Calculated properties

When CaPb3 (space group Pm-3m) (on the lattice of LaPb3) is calculated with MACE-MPA-0 (machine-learned potential), the K0 is 35 GPa.
When cubic perovskite lanthanum aluminate is calculated with PBE0@PBE, the theoretical bandgap energy is 5.9 eV. Measurements on LaAlO3 (perovskite) find a band gap of 5.6 eV (d-state bandgap).
We ran PBEsol on HfCrFe2 (space group P4/mmm) (under uniaxial strain of -3.6% in the [001] direction, other dimensions fixed) and found that its theoretical bandgap energy is 0.0 eV.
When MnFe (space group P4/mmm) (+2.4% axial strain in the [001] direction) is calculated with MACE-MPA-0 (machine-learned potential), the V/N is 11 A^3/atom.
We ran MACE-MPA-0 (machine-learned potential) on Pb2HfZrO6 (space group P4/mmm) (under 8 GPa pressure) and found that its lowest optical phonon frequency at Γ (imaginary shown as negative) is -117.4 cm-1.
We ran LDA on L12 Pt3Zn (space group Pm-3m) and found that its D_calc is 18.84 g/cm³, its average nearest-neighbor distance ⟨dNN⟩ is 2.727 angstrom, its lattice parameter along the a axis is 3.856 angstrom and its mean distance between the zinc site and the 12 closest atoms is 2.727 angstrom. When Pt3Zn (Pm-3m) is measured, a = 3.893 Å (AuCu3 I type (L1_2)).
When V2RuCoSi2 (space group R-3m) is calculated with SevenNet-0 (machine-learned potential), the G_VRH is 30.70 GPa, the Young's modulus (Voigt–Reuss–Hill average) is 87.09 GPa, the C11 is 181.3 GPa, the C12 is 162.1 GPa, the C13 is 170.0 GPa and the C33 is 295.3 GPa.
We ran r2SCAN on Sn2GeTe3 (space group P-3m1) (+2% axial strain in the [0001] direction) and found that its uniaxial stress (tension positive) is 0.829 GPa.
We ran PET-OMat-S (machine-learned potential) on GeSi13 (space group R3m) and found that its heat of formation is 0.0 eV per atom.
We ran PET-OMAD-S+D3(BJ) (machine-learned potential) on Cs2Ba2Cl3I3 (space group Pmmm) and found that its V/N is 48 A^3/atom.
When ZrMoP (space group P-62m) (+1.6% biaxial strain in the (0001) plane, other dimensions held) is calculated with optB88-vdW (remark: doubtful: it includes the strain energy of another functional's geometry), the strain energy per atom is -17.76 meV atom⁻¹.
When ScAl3O6 (space group P-3m1) (biaxially strained by -2% in the (0001) plane) is calculated with HSE06, the theoretical bandgap energy is 6.0 eV.
We ran PBE+D3(BJ) on GaAlB2N4 (space group P-6m2) (at 4 GPa) and found that its lattice parameter along the a axis is 2.899 angstrom, its unit-cell edge length c is 11.33 angstrom, its D_calc is 3.511 g/cm³, its average nearest-neighbor distance ⟨dNN⟩ is 1.674 angstrom, its minimum distance from Al to its nearest neighbors is 1.674 angstrom and its largest Al–ligand distance in the first coordination shell is 1.674 angstrom.
When ordered InSb0.75P0.25 (space group P-43m) is calculated with LDA (remark: without LO-TO splitting), the highest phonon wavenumber at q = 0 (without LO–TO splitting) is 281 cm-1.
When Cd5HgS3Te3 (space group P3m1) is calculated with HSE06, the theoretical minimum direct energy gap is 0.437 eV.
When NiAgCu2 (space group P4mm) is calculated with SevenNet-0 (machine-learned potential) (remark: without LO-TO splitting), the highest phonon wavenumber at q = 0 (without LO–TO splitting) is 243 cm-1.
We ran r2SCAN on sodium lanthanum titanate (space group Amm2) and found that its electron effective mass is 0.86 m_e.
We ran B3LYP on rock-salt silver chloride (space group Fm-3m) (biaxially strained by +0.8% in the (111) plane) and found that its theoretical minimum direct energy gap is 4.889 eV. As measured, unstrained AgCl (Fm-3m) has a smallest direct gap of 5.1 eV (roughly, at an unstated temperature, from the absorption edge).
When Sr2TiSnO6 (space group P4/mmm) is calculated with PBE, the K0 is 155 GPa.
We ran PET-OMAD-S (machine-learned potential) on Cs2SnBrI5 (space group I4mm) and found that its heat of formation is -1.1 eV per atom.
We ran PBE on Sn5Si7 (space group P3m1) (biaxially strained by -1.6% in the (10-10) plane) and found that its strain energy per atom is 4.094 meV atom⁻¹ and its average in-plane stress (tensile positive) is -1.851 GPa.
When WMo2Al (space group Ama2) is calculated with MACE-MPA-0 (machine-learned potential), the V/N is 15 A^3/atom.
When Zr4Co7Ge6 (space group Im-3m) is calculated with PBE (remark: doubtful: it includes the strain energy of another functional's geometry), the heat of formation is -0.6 eV per atom.
When VMo2N3 (space group P-3m1) is calculated with PBEsol, the heat of formation is -0.9 eV per atom.
We ran PBE on Nb4CN3 (space group P3m1) (biaxially strained by -0.75% in the (0001) plane) and found that its theoretical bandgap energy is 0.0 eV.
When SrAl2TiO6 (space group P4/mmm) is calculated with r2SCAN, the hole effective mass mh* harmonically averaged over directions is 0.666 m_e.
When Ge5SSe2Te2 (space group Cm) is calculated with PBEsol, the V/N is 23 A^3/atom.
We ran GFN1-xTB (tight binding) on In3GaP3As (space group R3m) (biaxially strained by +2% in the (0001) plane) and found that its strain energy per atom is 7.120 meV atom⁻¹ and its average in-plane stress (tensile positive) is 2.168 GPa.
When alpha-cobalt sulfate (under 4.5 GPa pressure) is calculated with PBE (remark: doubtful), the lowest optical phonon frequency at Γ (imaginary shown as negative) is 100.2 cm-1.
When LaYTe6 (space group Amm2) is calculated with PBE+D3(BJ), the V/N is 30 A^3/atom.
When ZrMoSi4 (space group P2) is calculated with PBEsol+SOC, the near-Fermi-level density of states (DOS, window half-width ≈ 0.4 eV) is 0.293 states/eV per atom.
We ran PET-OMat-S+D3(BJ) (machine-learned potential) on an atomically thin sheet of Hf2TiS3Se3 and found that its lowest optical phonon frequency at Γ (imaginary shown as negative) is 53.28 cm-1.